DFT results

Task: estimate the r2SCAN result for the (11-20) surface of KLi2LuSb2 (P-3m1) (11.5 Å film).
Answer: calculated VBM–CBM gap 1.0 eV

Q: What does HSE06 give for the (1 0 0) surface of Pt₅Au₄ (I4/mmm) (slab thickness = 8.5 Å)?
A: The calculated VBM–CBM gap is 0.0 eV.

Q: What does sX-LDA give for a 2D sheet of SnPtO₄ (C2/m) (1 ML)?
A: The calculated VBM–CBM gap is 3.7 eV.

Q: What does r2SCAN give for ZrTi₂V₂N₅ (I4/mmm)?
A: The calculated VBM–CBM gap is 0.0 eV.

Q: What does HSE12s give for the (0 1 0) surface of Ba₂SiO₂S₂ (P2₁/m) (slab thickness = 15.1 Å)?
A: The calculated VBM–CBM gap is 4.4 eV.

Task: estimate the HSE06 result for the (10-11) surface of Co5Ge3 (P63/mcm) (5.6 Å film).
Answer: calculated VBM–CBM gap 0.0 eV

Q: What does HSE06 give for the (112̄0) surface of ZrTiC₂ (R3̄m) (slab thickness = 4.8 Å)?
A: The calculated VBM–CBM gap is 0.0 eV.

Q: What does HSE06 give for the (112̄0) surface of HfNbCN (P3m1) (slab thickness = 4.7 Å)?
A: The calculated VBM–CBM gap is 0.0 eV.

Task: estimate the HISS result for the (0 1 0) surface of HgZnS₂ (Pna2₁) (slab thickness = 4.0 Å).
Answer: calculated VBM–CBM gap 3.5 eV

Task: estimate the MS1 result for MgTiAu₄ (P4/mmm).
Answer: calculated VBM–CBM gap 0.0 eV

Q: What does PBEsol+D3 give for MgZnSe₂ (Pmc2₁)?
A: The calculated VBM–CBM gap is 1.8 eV.

Q: What does HSE06 give for the (1 1 0) surface of Heusler FeCo₂Ga (slab thickness = 6.0 Å)?
A: The calculated VBM–CBM gap is 0.0 eV.
As measured, bulk FeCo2Ga (Fm-3m) has a band gap of 0 eV (metallic, no gap).

Task: estimate the HSEsol result for the (11-20) surface of TiNb2Ru3 (P-3m1) (8.8 Å film).
Answer: calculated VBM–CBM gap 0.0 eV

Q: What does HISS give for the (100) surface of MgAc2O4 (I4/mmm) (7.9 Å film)?
A: The calculated VBM–CBM gap is 4.2 eV.

Q: What does HLE17 give for a 2D sheet of Hf₂ZrTiSe₈ (C2/m) (2-layer stack)?
A: The calculated VBM–CBM gap is 0.4 eV.

Q: What does HISS give for the (001) surface of ScBiO4 (P2/c) (10.6 Å film)?
A: The calculated VBM–CBM gap is 2.9 eV.

Task: estimate the BEEF-vdW result for Sn₇C (P4̄m2).
Answer: calculated VBM–CBM gap 0.0 eV

Q: What does HSE06 give for the (010) surface of Cs2Cd2OSe2 (C2/m) (10.8 Å film)?
A: The calculated VBM–CBM gap is 2.6 eV.

Task: estimate the HSE06 result for a (100)-oriented film of ScAuAg (around 9 angstroms thick, outermost silver swapped out for copper).
Answer: calculated VBM–CBM gap 0.0 eV

Q: What does LDA give for the (1 1 0) surface of dicobalt carbide (Co₂C) (Pnnm) (slab thickness = 12.2 Å)?
A: The calculated VBM–CBM gap is 0.0 eV.

Task: estimate the HSE06+D3 result for WSTe (Pm).
Answer: calculated VBM–CBM gap 1.3 eV

Task: estimate the HSE06 result for Li3TaO4 (I-43m).
Answer: calculated VBM–CBM gap 6.1 eV
Measurements on Li3TaO4 (alloy, Fm-3m) find a band gap of 4.65 eV.

Q: What does LDA give for UPb₂ (Cmmm)?
A: The calculated VBM–CBM gap is 0.0 eV.

Q: What does vdW-DF3-opt2 give for gold(II) fluoride (AuF₂) (Cmce)?
A: The calculated VBM–CBM gap is 0.0 eV.

Task: estimate the HSE06 result for the (112̄0) surface of NbRuGe (P6̄m2) (slab thickness = 4.2 Å).
Answer: calculated VBM–CBM gap 0.0 eV

Q: What does HSE06 give for the (010) surface of ScIn2GaN4 (C2/m) (6.4 Å film)?
A: The calculated VBM–CBM gap is 1.0 eV.

Task: estimate the HSE06 result for BiMnSe₃ (P2₁/m).
Answer: calculated VBM–CBM gap 0.0 eV

Task: estimate the HSE06@PBE result for the (1 0 1) surface of scheelite-type sodium rhenate(VII) (slab thickness = 9.8 Å).
Answer: calculated VBM–CBM gap 5.4 eV

Task: estimate the HISS result for a (010)-oriented film of Nb₃MoRu₂ (slab thickness ca. 13 Å, Miller indices {110} in the underlying cubic lattice, Ni substitution at the outermost Ru positions).
Answer: calculated VBM–CBM gap 0.0 eV

Task: estimate the r2SCAN result for the (112̄0) surface of CaLaPd₂As₂ (P3̄m1) (slab thickness = 8.6 Å).
Answer: calculated VBM–CBM gap 0.0 eV

Task: estimate the TASK result for Cs₂Cu₆S₂TeSe (Cm).
Answer: calculated VBM–CBM gap 1.9 eV

Task: estimate the HSE06 result for the (0 1 0) surface of ZrSnO₄ (C2/c) (slab thickness = 10.6 Å).
Answer: calculated VBM–CBM gap 4.9 eV